{"compound": "2H-GaS", "method": "r2SCAN+D4", "remark": "doubtful: it includes the strain energy of another functional's geometry", "formation energy from the elements [eV atom⁻¹]": -0.82, "measured": "formation enthalpy = -209.2 kJ/mol (298 K)"}
{"compound": "Hg₃S₂Se(100) surface", "space_group": "I4̄m2, #119", "system": "8.4 Å thick film", "method": "PBEsol", "surface formation energy [J m-2]": 0.20}
{"compound": "ordered Ga₀.₅Al₀.₅As", "space_group": "R3m, #160", "system": "neutral antisite As on the Ga sublattice (site 2 of 2), 32-site supercell", "method": "HSE06", "theoretical max. energy gap near E_F [eV]": 0.355, "theoretical energy gap between occupied and unoccupied states [eV]": 0.355, "cell spin magnetic moment [μ_B]": 0.000, "largest on-site spin moment [μ_B]": 0.000}
{"compound": "Cu(001) surface", "space_group": "Fm3̄m, #225", "system": "5.4 Å thick film", "method": "LDA", "theoretical electronic band gap [eV]": 0.00, "measured": "bulk Cu (Fm-3m): band gap = 0 eV (a metal, no gap)"}
{"compound": "TaWS2Se2", "space_group": "P3m1", "system": "P substituting for S (next to 3 Ta), 1 in 8", "method": "LDA", "remark": "doubtful: it includes the strain energy of another functional's geometry", "substitutional energy [eV]": 2.17}
{"compound": "ordered Hf₀.₅Ti₀.₅GeSi", "space_group": "F222, #22", "method": "PET-OMat-S (machine-learned potential)", "K_0 [GPa]": 122}
{"compound": "ordered Zr₀.₅Ti₀.₅C(010) surface", "space_group": "Pmmn, #59", "system": "4.8 Å thick film", "method": "PBEsol", "surface formation energy [J m-2]": 3.12}
{"compound": "Ti2Cu", "space_group": "I4/mmm", "system": "Mo substituting for Ti, 1 in 18", "method": "PET-OMAD-S (machine-learned potential)", "substitutional energy [eV]": 0.66}
{"compound": "Sn₂CuAu", "space_group": "P3̄m1, #164", "method": "PBEsol", "average DOS within approximately ±0.2 eV of the Fermi level [states/eV per atom]": 0.321, "mean carrier speed at the Fermi energy [10⁵ m/s]": 11.35, "G_H [GPa]": 32.03, "VRH-averaged elastic modulus E [GPa]": 86.18, "stiffness matrix element C11 [GPa]": 123.0, "stiffness matrix element C12 [GPa]": 82.91}
{"compound": "hcp In", "space_group": "P63/mmc", "system": "Nb substituting for In, 1 in 36", "method": "PET-OMat-S (machine-learned potential)", "substitutional energy [eV]": 1.57}
{"compound": "ordered CdSe₀.₅Te₀.₅(112̄0) surface", "space_group": "P3m1, #156", "system": "6.7 Å thick film", "method": "PBE0@PBE", "electron affinity (EA) [eV]": 3.39}
{"compound": "Os₂LaSi₂(100) surface", "space_group": "I4/mmm, #139", "system": "4.2 Å thick film", "method": "MACE-MPA-0 (machine-learned potential)", "surface formation energy [J m-2]": 1.92}
{"compound": "ordered PtSe₀.₂₅S₁.₇₅", "space_group": "P3m1, #156", "system": "two-dimensional crystal, N = 2 layers", "method": "PBE+D3(BJ)", "remark": "doubtful", "electron affinity (EA) [eV]": 4.88}
{"compound": "K₂Rb₂OBr₂", "space_group": "Imm2, #44", "method": "WC", "formation energy from the elements [eV atom⁻¹]": -1.67}
{"compound": "CdHg4S5", "space_group": "Imm2", "system": "(100) surface, 8.3 Å film", "method": "LDA", "VBM depth below vacuum [eV]": 5.89}
{"compound": "InAs(001) surface", "space_group": "Pa3̄, #205", "system": "11.3 Å thick film", "method": "HSE03", "VBM depth below vacuum [eV]": 5.01, "measured": "InAs (F-43m): ionisation energy = 5.3 eV (photoemission threshold)"}
{"compound": "2H epsilon-GaSe", "system": "two-dimensional crystal, N = 4 layers", "method": "r²SCAN", "VBM depth below vacuum [eV]": 5.43, "measured": "GaSe (P-6m2): ionisation energy = 5.4 eV (ultraviolet photoemission in ultrahigh vacuum)"}
{"compound": "Ga₁₂SbTe₈Se₃", "space_group": "Cm, #8", "system": "near configuration", "method": "r2SCAN+D3(BJ)", "remark": "doubtful", "energy of the pair relative to the two isolated defects [eV]": -0.152}
{"compound": "ordered ZnSe₀.₂₅Te₀.₆₂₅S₀.₁₂₅", "space_group": "Pm, #6", "method": "PET-MAD-S 1.6 (machine-learned potential)", "S-wave velocity of the polycrystalline material [km s⁻¹]": 2.175, "Debye temperature Θ_D from the average sound velocity [K]": 244.2}
{"compound": "Bi₂S₃", "system": "two-dimensional crystal", "method": "PBE", "electron affinity (EA) [eV]": 5.36}
{"compound": "W4Se5S3", "space_group": "Cm", "system": "Bi substituting for S (site 1 of 3), 1 in 6", "method": "r2SCAN+D3(BJ)-ATM", "remark": "doubtful: it includes the strain energy of another functional's geometry", "substitutional energy [eV]": 3.20}
{"compound": "PbSnSe₂", "system": "two-dimensional crystal", "method": "HSEsol", "remark": "doubtful", "electron affinity (EA) [eV]": 3.04}
{"compound": "hexagonal GeO₂", "method": "HSE06@PBE", "theoretical max. energy gap near E_F [eV]": 5.054, "theoretical energy gap between occupied and unoccupied states [eV]": 5.054, "measured": "band gap = 6.6 eV (hexagonal, quartz type)"}
{"compound": "Cu2TlSe2", "space_group": "I4/mmm", "system": "(101) surface, 3.7 Å film", "method": "r²SCAN", "remark": "doubtful: it includes the strain energy of another functional's geometry", "surface formation energy [J m-2]": 0.35}